Relaxed structures from a DFT study of K on Hf's site in HfO2 (P21/c)

They can include metastable forms and reference structures, such as a clean host or a free molecule. Learned potentials proposed many of the starting structures, and made any amorphous part.

A periodic cell (Hf23KO48, charge +1, net moment 2 μB), relaxed in HSE06 with forces of up to 0.13 eV/Å left:
72
Lattice="5.9776 -5.1817 -5.2301 5.9776 5.1817 -5.2301 3.3847 0 10.4407" pbc="T T T"
O 8.392 0.762 -7.003
Hf 10.154 -0.261 -6.785
O 8.94 -1.878 -5.875
O 10.831 1.212 -5.312
O 6.264 -1.326 -5.119
O 11.35 -1.251 -5.11
O 7.956 1.8 -4.402
Hf 9.753 2.63 -4.245
Hf 4.706 -2.453 -4.118
Hf 9.915 -2.296 -4.098
Hf 6.833 0.193 -3.735
Hf 12.03 0.223 -3.713
O 8.642 -0.805 -3.463
O 7.977 -3.125 -3.093
O 5.273 1.262 -2.744
O 10.456 1.353 -2.727
O 5.196 -3.806 -2.569
O 5.781 -1.292 -2.535
O 10.912 -1.285 -2.506
O 5.603 3.704 -2.454
O 7.974 -3.874 -2.024
O 7.632 0.928 -1.871
O 12.811 0.958 -1.921
O 2.431 0.839 -1.736
Hf 14.47 -0.234 -1.555
Hf 4.171 -0.217 -1.546
Hf 9.303 -0.185 -1.544
Hf 6.301 -2.722 -1.112
Hf 6.413 2.359 -1.141
O 8.105 3.626 -0.869
O 3.017 -1.776 -0.831
O 8.07 -1.63 -0.815
O 4.844 1.262 -0.112
O 9.989 1.277 -0.145
O 5.343 -1.297 0.068
O 10.399 -1.257 0.09
O 7.246 -3.608 0.571
O 7.202 1.699 0.728
O 12.34 1.632 0.767
Hf 8.844 -2.376 1.002
Hf 8.891 2.803 1.046
K 1.01 -0.04 1.37
Hf 6.009 0.233 1.478
Hf 11.095 0.196 1.508
O 7.634 -0.954 1.813
O 3.187 -0.787 1.814
O 7.697 4.24 1.831
O 12.725 -0.966 1.862
O 9.554 -3.851 2.385
O 9.514 1.334 2.449
O 4.523 1.384 2.496
O 10.044 3.84 2.635
O 9.952 -1.329 2.657
O 5.001 -1.299 2.752
O 6.782 0.927 3.357
Hf 8.413 -0.227 3.69
Hf 3.54 -0.236 3.787
Hf 10.567 -2.747 3.961
Hf 5.597 2.412 4.138
Hf 10.625 2.36 4.075
Hf 5.635 -2.863 4.156
O 7.26 -1.681 4.472
O 7.126 3.628 4.483
O 9.142 -3.828 4.959
O 9.089 1.158 5.098
O 4.035 1.263 5.086
O 9.427 3.7 5.088
O 4.52 -1.277 5.321
O 6.327 1.676 5.996
Hf 8.009 2.792 6.294
Hf 5.167 0.187 6.748
O 6.849 -0.923 7.044

A periodic cell (Hf23KO48, charge +1, net moment 2 μB), relaxed in DD-RSH-CAM with forces of up to 0.12 eV/Å left:
72
Lattice="5.9776 -5.1817 -5.2301 5.9776 5.1817 -5.2301 3.3847 0 10.4407" pbc="T T T"
O 8.405 0.778 -7.025
Hf 10.153 -0.254 -6.789
O 8.934 -1.872 -5.863
O 10.839 1.218 -5.315
O 6.255 -1.328 -5.118
O 11.34 -1.25 -5.105
O 7.974 1.779 -4.424
Hf 9.761 2.624 -4.249
Hf 9.915 -2.291 -4.097
Hf 6.842 0.189 -3.737
Hf 12.037 0.222 -3.714
O 8.638 -0.817 -3.449
O 7.975 -3.145 -3.049
O 5.286 1.258 -2.749
O 10.467 1.346 -2.734
O 5.201 -3.8 -2.567
O 5.774 -1.29 -2.534
O 10.906 -1.288 -2.505
O 5.592 3.698 -2.445
O 7.968 -3.894 -2.004
O 7.639 0.938 -1.885
O 12.815 0.963 -1.93
O 2.442 0.855 -1.756
Hf 4.169 -0.214 -1.55
Hf 14.464 -0.235 -1.554
Hf 9.302 -0.182 -1.547
Hf 6.306 -2.712 -1.112
Hf 6.418 2.357 -1.14
O 8.107 3.624 -0.853
O 3.011 -1.758 -0.816
O 8.068 -1.623 -0.807
O 10.002 1.279 -0.152
O 4.855 1.262 -0.115
O 5.334 -1.298 0.068
O 10.392 -1.259 0.091
O 7.244 -3.602 0.572
O 12.347 1.627 0.749
O 7.206 1.691 0.719
Hf 8.841 -2.374 1.002
Hf 8.889 2.799 1.048
K 0.987 -0.035 1.373
Hf 6.011 0.228 1.482
Hf 11.103 0.198 1.503
O 7.633 -0.956 1.822
O 3.149 -0.799 1.822
O 7.694 4.235 1.84
O 12.722 -0.973 1.87
O 9.565 -3.845 2.379
O 9.528 1.337 2.444
O 4.523 1.377 2.489
O 10.036 3.848 2.64
O 4.98 -1.301 2.748
O 9.946 -1.321 2.659
O 6.786 0.934 3.344
Hf 8.41 -0.221 3.689
Hf 3.543 -0.241 3.793
Hf 10.568 -2.74 3.954
Hf 5.639 -2.854 4.146
Hf 5.598 2.413 4.136
Hf 10.63 2.364 4.076
O 7.258 -1.673 4.479
O 7.122 3.629 4.491
O 9.15 -3.824 4.95
O 9.104 1.157 5.091
O 4.045 1.262 5.082
O 9.42 3.693 5.089
O 4.512 -1.278 5.325
O 6.335 1.666 5.981
Hf 8.084 -2.45 6.319
Hf 8.005 2.787 6.295
Hf 5.168 0.186 6.749
O 6.843 -0.93 7.054

A periodic cell (Hf23KO48, charge +1, atomic moments summing to 1.7 μB), relaxed in HSE06 with forces of up to 0.14 eV/Å left:
72
Lattice="5.9776 -5.1817 -5.2301 5.9776 5.1817 -5.2301 3.3847 0 10.4407" pbc="T T T"
O 8.407 0.782 -7.025
Hf 10.155 -0.259 -6.793
O 8.932 -1.869 -5.868
O 10.842 1.212 -5.323
O 6.257 -1.332 -5.113
O 11.344 -1.248 -5.102
O 7.967 1.766 -4.432
Hf 9.748 2.619 -4.271
Hf 9.916 -2.287 -4.098
Hf 6.829 0.191 -3.735
Hf 12.033 0.229 -3.713
O 8.632 -0.815 -3.448
O 7.982 -3.127 -3.091
O 5.278 1.258 -2.753
O 10.463 1.362 -2.738
O 5.198 -3.799 -2.571
O 5.775 -1.29 -2.53
O 10.903 -1.281 -2.502
O 5.591 3.694 -2.447
O 7.974 -3.884 -2.008
O 7.636 0.94 -1.883
O 12.81 0.956 -1.922
O 2.441 0.855 -1.753
Hf 4.168 -0.218 -1.552
Hf 14.462 -0.241 -1.555
Hf 9.3 -0.182 -1.545
Hf 6.307 -2.717 -1.113
Hf 6.416 2.356 -1.137
O 2.995 -1.753 -0.82
O 8.067 -1.619 -0.808
O 8.104 3.628 -0.847
O 9.997 1.28 -0.151
O 4.852 1.262 -0.119
O 5.334 -1.301 0.068
O 10.395 -1.254 0.094
O 7.243 -3.596 0.58
O 7.207 1.694 0.722
O 12.347 1.627 0.756
Hf 8.844 -2.367 1
Hf 8.887 2.809 1.047
K 1.022 -0.051 1.364
Hf 6.01 0.238 1.478
Hf 11.098 0.202 1.508
O 7.636 -0.949 1.813
O 7.691 4.239 1.837
O 12.722 -0.968 1.863
O 3.192 -0.848 1.86
O 9.561 -3.842 2.379
O 9.522 1.339 2.443
O 4.529 1.385 2.484
O 10.035 3.848 2.642
O 9.949 -1.321 2.664
O 5.032 -1.278 2.782
O 6.789 0.937 3.347
Hf 8.405 -0.228 3.686
Hf 3.546 -0.245 3.797
Hf 10.564 -2.744 3.958
Hf 5.595 2.41 4.134
Hf 10.617 2.355 4.074
Hf 5.639 -2.866 4.158
O 7.259 -1.678 4.476
O 7.12 3.625 4.484
O 9.143 -3.83 4.947
O 9.094 1.149 5.09
O 4.042 1.266 5.081
O 9.415 3.686 5.087
O 4.514 -1.276 5.333
O 6.331 1.667 5.983
Hf 8.089 -2.45 6.322
Hf 7.999 2.79 6.293
Hf 5.165 0.191 6.753
O 6.843 -0.93 7.051

A periodic cell (Hf23KO48, charge +1, atomic moments summing to 1.8 μB), relaxed in DD-RSH-CAM with forces of up to 0.13 eV/Å left:
72
Lattice="5.9776 -5.1817 -5.2301 5.9776 5.1817 -5.2301 3.3847 0 10.4407" pbc="T T T"
O 8.405 0.787 -7.045
Hf 10.143 -0.254 -6.802
O 8.92 -1.865 -5.858
O 10.85 1.218 -5.331
O 6.247 -1.339 -5.103
O 11.33 -1.237 -5.098
O 7.99 1.749 -4.445
Hf 9.758 2.613 -4.276
Hf 9.917 -2.272 -4.099
Hf 6.838 0.187 -3.739
Hf 12.044 0.232 -3.711
O 8.633 -0.813 -3.441
O 7.993 -3.159 -3.08
O 5.294 1.247 -2.76
O 10.487 1.368 -2.745
O 5.186 -3.794 -2.574
O 5.772 -1.296 -2.526
O 10.899 -1.278 -2.501
O 5.564 3.68 -2.438
O 7.976 -3.892 -2
O 7.637 0.94 -1.888
O 12.813 0.945 -1.917
O 2.457 0.874 -1.772
Hf 4.165 -0.217 -1.558
Hf 9.294 -0.186 -1.547
Hf 14.458 -0.248 -1.544
Hf 6.305 -2.712 -1.11
Hf 6.418 2.348 -1.14
O 2.987 -1.734 -0.802
O 8.062 -1.617 -0.806
O 8.101 3.63 -0.841
O 10.005 1.274 -0.16
O 4.862 1.257 -0.128
O 5.338 -1.309 0.074
O 10.376 -1.255 0.094
O 7.248 -3.595 0.581
O 12.337 1.633 0.746
O 7.205 1.701 0.714
Hf 8.839 -2.359 1.001
Hf 8.885 2.812 1.049
K 1.001 -0.061 1.373
Hf 6.015 0.241 1.483
Hf 11.093 0.211 1.503
O 7.645 -0.931 1.812
O 7.703 4.244 1.846
O 12.71 -0.966 1.86
O 3.179 -0.853 1.862
O 9.581 -3.821 2.37
O 9.534 1.359 2.436
O 4.54 1.391 2.476
O 9.937 -1.31 2.676
O 10.038 3.863 2.662
O 5.025 -1.272 2.79
O 6.791 0.934 3.346
Hf 8.4 -0.229 3.691
Hf 3.551 -0.255 3.805
Hf 10.561 -2.74 3.953
Hf 5.642 -2.868 4.149
Hf 5.595 2.405 4.131
Hf 10.622 2.358 4.078
O 7.26 -1.685 4.47
O 7.119 3.615 4.49
O 9.15 -3.829 4.935
O 9.115 1.144 5.081
O 4.054 1.255 5.074
O 9.401 3.671 5.1
O 4.506 -1.28 5.344
O 6.332 1.66 5.969
Hf 8.079 -2.448 6.319
Hf 7.986 2.784 6.298
Hf 5.165 0.195 6.755
O 6.842 -0.931 7.055
